DFT results

At the DFT (LDA) level, the lead aluminum tantalum oxide Pb2AlTaO6 (space group Fm-3m, #225) (at 3 GPa) shows a computed band gap of 2.64 eV. At the PET-OMAD-S (machine-learned potential) level, ordered Ca2Se0.5S2.5 (space group Cm, #8) shows a lowest optical phonon at the zone centre (negative if imaginary) of 71.20 cm⁻¹. At the vdW-DF3-opt2 level, W3P2N (space group R32, #155) shows a density of states within about 0.4 eV of the Fermi level of 0.529 states/eV per atom. At the r²SCAN+D3(BJ) level, SnMoS3Te (space group P3m1) (at 4 GPa) shows a volume of 20.4 Å³ per atom. At the SCAN+rVV10 level, the Pt-Zn compound Pt5Zn (space group Cmmm, #65) (remark: doubtful: it includes the strain energy of another functional's geometry) shows an energy of formation of -0.28 eV per atom. At the DFT (LDA) level, CsAsN2 (space group Fd-3m, #227) shows a bulk modulus of 129 GPa. At the rVV10 level, MoTlOCl4 (space group C2, #5) (+0.75% (100) biaxial strain) shows a volume of 24.1 Å³ per atom. According to vdW-DF3-opt2, Mg6SeTe5 (space group R3) has an energy of formation of -0.98 eV per atom. At the PET-OMat-S (machine-learned potential) level, the titanium indium nitride Ti6In2N (space group P-3m1, #164) (remark: doubtful: the cell is unstable against strain in DFT) shows a bulk modulus of 115 GPa. According to DFT (r2SCAN), ordered Mg0.2Zn0.8O (space group I4/mmm, #139) (-0.75% (100) biaxial strain) has an energy relative to the unstrained cell of 1.181 meV/atom and a mean in-plane stress, positive in tension of -2.631 GPa. According to r²SCAN0, the potassium barium molybdenum oxide K2BaMo2O8 (space group R-3m, #166) (+2% [1-100] uniaxial strain, lateral dimensions fixed) has a computed smallest direct gap of 7.197 eV. According to DFT (PBEsol), the vanadium indium nitride V2In2N (space group R-3m, #166) has an energy of formation of -0.54 eV per atom. According to MACE-MPA-0 (machine-learned potential), GaAlBP3 (space group Imm2, #44) (fixed GaAlBAs3 cell) (remark: without LO-TO splitting) has a top optical phonon of 488 cm⁻¹. According to r²SCAN+rVV10, Lu2BiSbO8 (space group C2, #5) has a computed smallest direct gap of 1.561 eV. At the DSH level, the lithium yttrium telluride LiYTe2 (space group R-3m, #166) shows a computed band gap of 1.59 eV. At the DFT (PBEsol) level, CsNO2 (space group C2, #5) shows a mean distance from the Cs site to its 8 nearest neighbours of 3.152 Å. At the mBEEF level, the lead platinum oxide PbPtO4 (space group Cmmm, #65) (fixed SnPtO4 cell) shows a density of states within about 0.2 eV of the Fermi level of 0.115 states/eV per atom. According to DFT (PBEsol), Al2SiTe (space group I-42d, #122) (remark: doubtful) has a mean electron mass of 0.33 electron masses. At the DFT (PBEsol) level, Mg2Pd3Ga (space group P-3m1) (remark: without LO-TO splitting) shows a top optical phonon of 302 cm⁻¹. At the r²SCAN+D3(BJ)-ATM level, tetragonal SrHfO3 (space group I4/mcm, #140) shows a static permittivity of 32.9. In experiments on SrHfO3 (orthorhombic perovskite, Pnma), the static permittivity is 26.2 (300 K, parallel-plate capacitance). According to r²SCAN+SOC, the Ta-V-Rh compound TaV5Rh2 (space group P-4m2, #115) (remark: doubtful: it includes the strain energy of another functional's geometry) has an energy of formation of -0.34 eV per atom. At the DFT (r2SCAN) level, ordered BaScAgS2Te0.5Se0.5 (space group Amm2, #38) shows a mean electron mass of 0.99 electron masses. At the PBE0-1/3 level, the indium phosphide InP (shear strain of +2.4% between the [110] and [001] directions) shows a computed band gap of 2.44 eV. When unstrained InP (F-43m) is measured, the band gap is 1.35 eV (300 K). According to hybrid DFT (HSE06), the indium gallium aluminum phosphide InGa3Al2P6 (space group P3m1, #156) has a computed band gap of 1.84 eV. At the hybrid DFT (HSE06) level, LiBSe2 (space group I-42d) shows a computed band gap of 2.83 eV. According to DFT (r2SCAN), Ca2InSbO6 (space group C2/m, #12) (-1.6% (100) biaxial strain) has an energy relative to the unstrained cell of 6.570 meV/atom and a mean in-plane stress, positive in tension of -5.278 GPa. According to DFT (PBEsol), PbPO2Br (space group I4mm, #107) has a hole mass (harmonic mean over directions) of 0.787 m_e. According to HSE06+D3, F (space group R-3m, #166) (at 4.5 GPa) (remark: without LO-TO splitting) has a top optical phonon of 1112 cm⁻¹. According to PET-MAD-S 1.6+D3(BJ) (machine-learned potential), the barium strontium telluride Ba2SrTe3 (space group P-3m1, #164) has a volume of 40.7 Å³ per atom. At the DFT (LDA) level, the strontium mercury silicide SrHgSi (space group P63/mmc, #194) (under uniaxial strain of +2.4% in the [0001] direction) shows a volume of 24.8 Å³ per atom. According to r²SCAN+rVV10, Ni5ZnSe (space group P4/mmm) (remark: doubtful: the average over energy may be far from the value at the Fermi level itself, and can even change the other way) has a density of states within about 0.2 eV of the Fermi level of 0.443 states/eV per atom. According to DFT (r2SCAN), the hafnium zirconium nitride Hf2Zr3N4 (space group P-3m1, #164) has a volume of 13.2 Å³ per atom.